First-principles data

Formula	Space group	Case	Functional	Result	measured
V₂NbTa₂C₅	Imm2	-	r2SCAN	electronic density of states near the Fermi level (within about 0.2 eV) 0.428 states/eV per atom	-
MnRh	Pm-3m	-	r2SCAN+rVV10	electronic density of states near the Fermi level (within about 0.2 eV) 0.816 states/eV per atom; spin polarization around the Fermi energy 67.46 %; GH 92.27 GPa; Hill-averaged Young's modulus 238.7 GPa; elastic stiffness coefficient c11 283.6 GPa; elastic stiffness coefficient c12 147.0 GPa	-
B20 MnSi	-	-0.5% equibiaxial strain in (001)	LDA	electronic density of states near the Fermi level (within about 0.2 eV) 0.879 states/eV per atom; spin polarization around the Fermi energy -18.93 %; largest local spin magnetic moment μ_spin 0.777 μB	unstrained MnSi (cubic B20, P213): ordered moment = 0.4 μB (for Mn, 0 K)
AuCu₃Sn₄	C2/m	applied [010]–[100] shear of +4.5%	LDA	electronic density of states near the Fermi level (within about 0.2 eV) 0.317 states/eV per atom	-